DFT results

## Sr$_2$PbZrO$_6$ (Fm-3m), at p = 7.5 GPa
DFT-PBEsol results
softest optical mode frequency at q = 0 (negative if unstable): -207.2 cm⁻¹

## In$_2$GaP$_2$As (I-4m2)
DFT (r2SCAN) results
Θ$_D$ (elastic): 314.1 K

## K$_3$AgO$_2$ (Pn-3m), at p = 4 GPa
PET-OMat-S (machine-learned potential) results
atomic volume: 19 Å³/atom
experiment: K3AgO2 (P212121) at ambient pressure: volume 21.24 Å³/atom (diffraction)

## SiO$_2$ (P2$_1$3)
DFT-PBE results
softest optical mode frequency at q = 0 (negative if unstable): -28.72 cm⁻¹
average high-frequency dielectric constant: 2.185
experiment: SiO2 (α-quartz, P3121): electronic permittivity 2.4

## InB$_3$P$_4$ (P-43m), +0.8% [111] uniaxial strain
GFN1-xTB (tight binding) results
atomic volume: 16 Å³/atom

## Pb$_3$P$_2$As$_4$I$_4$ (P3m1)
PET-OMAD-S (machine-learned potential) results
softest optical mode frequency at q = 0 (negative if unstable): -75.79 cm⁻¹

## tetrataenite (NiFe), +2% (110) biaxial strain
PET-OMat-S (machine-learned potential) results
energy difference ΔE with respect to the unstrained lattice: 5.055 meV/atom
average in-plane stress (tensile positive): 3.453 GPa

## InNaO (P4/mmm)
MACE-MPA-0 (machine-learned potential) results
modulus of rigidity (Hill average): 37.92 GPa
Young's modulus E in the Hill approximation: 94.36 GPa
max. Γ phonon freq. (computed cell): 376.1 cm⁻¹
Poisson's ratio (Voigt–Reuss–Hill average): 0.244
polycrystalline longitudinal sound velocity: 4.692 km/s
polycrystalline shear wave velocity: 2.730 km/s